Calculations on LaYO3 in P3m1 with PET-OMat-S (machine-learned potential) yield a cell volume per atom of 15 A^3/atom. With r2SCAN, we obtain for O10 Ta3 V1 in Amm2 (+0.8% biaxial strain in the (001) plane) a cell volume per atom of 16 A^3/atom. Calculations on NaCl-type mercuric sulfide (at 8 GPa) with PBE yield a cell volume per atom of 20 A^3/atom. In the lab, HgS (F-43m) at ambient pressure shows a volume of 25.05 Å³/atom (diffraction). With PET-OMat-S (machine-learned potential), we obtain for LiF in Fm-3m (at 7.5 GPa) a cell volume per atom of 8 A^3/atom. In experiments on LiF (Fm-3m) at ambient pressure, the volume is 8.17 Å³/atom (diffraction). With PBEsol, we obtain for Fe2P-type CoNiP a cell volume per atom of 10 A^3/atom. With r2SCAN, we obtain for Ge4S2SeTe in I-4m2 (at 8 GPa) a cell volume per atom of 20 A^3/atom. With PBE+U, we obtain for Mn4 O7 Sr1 Tb1 in Cc a cell volume per atom of 14 A^3/atom. With PBEsol, we obtain for Cd2 Mg1 Te4 Zn1 in P2221 a cell volume per atom of 32 A^3/atom.